LDA run on PdSrF6 (space group R-3) finished: formation enthalpy = -2.50 eV atom⁻¹
rVV10 run on MoTe2 (space group C2/m) finished: formation enthalpy = -0.17 eV atom⁻¹ [measured: MoTe2 (P21/m): formation enthalpy = -84 kJ/mol, or -0.2902 eV/atom (powder, 298.15 K, quoted from O'Hare and Hope)]
HSE06+D3(BJ) run on PtSn2HfSe8 (space group P2/m) finished: computed E_g^dir = 0.991 eV
GGA-PBEsol run on Ga4Co2Fe (space group I4/mmm), (001)-plane biaxial strain: -1.2% finished: largest atomic spin magnetic moment = 0.000 μB, E(ε) − E(0) = 2.401 meV/atom, mean in-plane normal stress in the tension-positive convention = -2.475 GPa, spin polarization near the Fermi level = -14.10 %
r²SCAN+D3(BJ) run on AuCl3 (space group P2_1/c), (001)-plane biaxial strain: +3% finished: m_e* = 2.09 m_0
GGA-PBEsol run on ZnCd5MgTe7 (space group R3m), uniaxial [11-20] strain of +1% finished: m_e* = 0.08 m_0
GGA-PBEsol run on ZnTa2O6 (space group C2), -2.4% biaxial strain in the (001) plane finished: cell volume per atom = 12.1 A^3/atom [measured: unstrained ZnTa2O6 (Pbcn): volume = 11.32 Å³/atom (diffraction)]
r²SCAN run on BiAlPt2ZrHf (space group I-4), uniaxial [001] strain of -2% finished: lattice parameter a = 6.388 Å, c-axis lattice parameter = 12.41 Å, density = 11.75 g/cc, mean nearest-neighbour distance = 2.665 Å, minimum first-shell distance around Bi = 2.810 Å, d_max from Bi to its first coordination shell = 3.194 Å
GGA-PBEsol run on monoclinic Cr5Te8 finished: electronic DOS in a window of about ±0.4 eV centered on the Fermi energy = 0.433 states/eV per atom, spin polarization near the Fermi level = 65.13 %, largest atomic spin magnetic moment = 2.907 μB
r²SCAN+D3(BJ) run on SnH2Br2 (space group C2/c) finished: average Sn-site bond length (2 nearest neighbors) = 1.685 Å
r²SCAN run on PbMnWO6 (space group P312), on the lattice of BaMnWO6 finished: C44 = 21.41 GPa, largest atomic spin magnetic moment = 2.854 μB, Poisson's ratio (Voigt–Reuss–Hill average) = 0.297, speed of sound (longitudinal, polycrystalline) = 4.296 km s⁻¹, polycrystalline transverse sound velocity = 2.309 km s⁻¹, θ_D from the mean sound velocity = 315.0 K
HSE run on TiIrRhIn (space group I-4m2) finished: formation enthalpy = -0.85 eV atom⁻¹
r²SCAN run on TaMoTiC3 (space group P3m1), uniaxial [0001] strain of -2% finished: cell volume per atom = 10.5 A^3/atom
PET-OMat-S (machine-learned potential) run on Zn2Hg2SnSe5 (space group R3m) finished: cell volume per atom = 29.0 A^3/atom
PET-OMat-S (machine-learned potential) run on Al2ZnSe2S2 (space group P-4) (remark: without LO-TO splitting) finished: highest-frequency Γ mode without LO–TO splitting = 431 1/cm
rev-vdW-DF2 run on Sn3WS3Se5 (space group Pm) finished: cell volume per atom = 24.6 A^3/atom
GGA-PBEsol run on TiLa2MgO6 (space group R-3) finished: m_e* = 2.12 m_0
optB88-vdW run on GeSi6C (space group Amm2), -1.5% uniaxial strain along [001] finished: electronic DOS in a window of about ±0.2 eV centered on the Fermi energy = 0.087 states/eV per atom
HSE run on In2Ir3Sc2 (space group R3m) finished: cell volume per atom = 18.4 A^3/atom
TASK run on Be2GeSiAs4 (space group I-4) finished: computed E_g^dir = 1.917 eV
vdW-DF-cx+SOC run on GaMnHfC (space group P-6m2), ferromagnetic configuration finished: net magnetization = 0.31 Bohr magnetons per atom
MACE-MPA-0 (machine-learned potential) run on Ti2PtAl3 (space group P63/mmc) finished: cell volume per atom = 15.9 A^3/atom
r²SCAN+D3(BJ) run on C2H12F6N2Si (space group C2/c), at p = 3 GPa finished: computed E_g^dir = 8.037 eV
r²SCAN+SOC run on Fe3V (space group Pm-3m) (remark: doubtful) finished: computed energy band gap = 0.00 eV
HSE run on PdPt3Ge4 (space group Pm) finished: formation enthalpy = -0.60 eV atom⁻¹
MACE-MPA-0 (machine-learned potential) run on Co2FeGe (space group P4/mmm), (001)-plane biaxial strain: -0.8% finished: E(ε) − E(0) = 0.457 meV/atom, mean in-plane normal stress in the tension-positive convention = -0.736 GPa
r²SCAN run on tetragonal scheelite VBiO4, (001)-plane biaxial strain: +0.8% finished: cell volume per atom = 12.8 A^3/atom [measured: unstrained VBiO4 (Pbcn): volume = 13.51 Å³/atom (diffraction)]
r²SCAN run on Ti2Ga (space group Cmcm), +1.5% shear strain between [001] and [100] finished: mean nearest-neighbour distance = 2.724 Å, minimum first-shell distance around Ti = 2.705 Å, d_max from Ti to its first coordination shell = 3.034 Å
r²SCAN run on TaBiBa2O6 (space group R-3) (remark: doubtful: the cell's symmetry or starting geometry may have kept it from a lower structure) finished: m_e* = 0.51 m_0
PET-OMat-S (machine-learned potential) run on Zn12Mn (space group Im-3) finished: cell volume per atom = 15.3 A^3/atom
optB88-vdW run on Hf4ZrCo5 (space group P4/mmm) finished: net magnetization = 0.33 Bohr magnetons per atom
LDA run on SrHgSn2 (space group Cmcm) (remark: doubtful: it includes the strain energy of another functional's geometry) finished: formation enthalpy = -0.44 eV atom⁻¹